Calculated properties

Sc₃Bi₂Br₂ (No. 166) / r²SCAN+D4 / bulk modulus 30 GPa
Na₃SbO₃ (No. 217) / derived from HSE06, and from the study of self-trapping (r²SCAN, with the carrier's self-interaction removed) / calculated band gap less the depth of the self-trapped hole's level 3.00 eV
Li₂CaMgAl₂N₄ (No. 14) / DFT-r2SCAN / net magnetic moment 0.00 μB per atom
CaNi₄Zn₈ (No. 139) / DFT-r2SCAN / volume 13.8 Å³ per atom
GaAlAs₂O₈ (No. 2) / r²SCAN+rVV10 / formation energy -1.97 eV per atom
CaAu(BF₄)F₆ (No. 148) / r²SCAN+rVV10 / volume 12.6 Å³ per atom
SrO₂ (strontium dioxide) (No. 33) / DFT-r2SCAN / formation energy -2.09 eV per atom [measured: SrO2 (tetragonal, I4/mmm): formation enthalpy -637 kJ/mol]
Gd₃Sb₅O₁₂ (No. 217) / DFT-HSE06 / calculated band gap 4.25 eV
Pt₂BiSb₃ (No. 148) / DFT-r2SCAN / shear modulus 59 GPa / Young's modulus 150 GPa
K8Tl3Ta2O6F9 (I4mm) / r²SCAN with spin-orbit coupling / spin splitting at the valence edge in r2SCAN 0.000 meV / linear coefficient of the valence edge's spin splitting in r2SCAN 0.08 eV Å / share of Rashba's pattern in the valence edge's spins in r2SCAN 77 % / share of the valence edge's spins on one axis in r2SCAN 92 % / overall share of the valence edge's spins on one axis in r2SCAN 50 %
(001)-oriented Pd₄Sb surface (No. 87) / DFT-r2SCAN / work function 4.83 eV
La₂Sc₂Sn₂O (No. 139) / DFT-r2SCAN / net magnetic moment 0.26 μB per atom
B2TeO6 (P-3) / DFT-r2SCAN / calculated band gap 3.78 eV
BePdCl6 (P1) / DFT-r2SCAN / formation energy -0.91 eV per atom
zinc-blende gallium(III) antimonide / DFT-HSE06 / calculated least direct gap 0.77 eV / calculated band gap with spin-orbit coupling 0.53 eV [measured: band gap 0.81 eV (zincblende, 4 K)]
ZnIn3Al3SnN8 (P1) / r²SCAN+rVV10 / density 5.84 g/cm³ / energy above competing phases 19 meV/atom / cohesive energy 4.62 eV/atom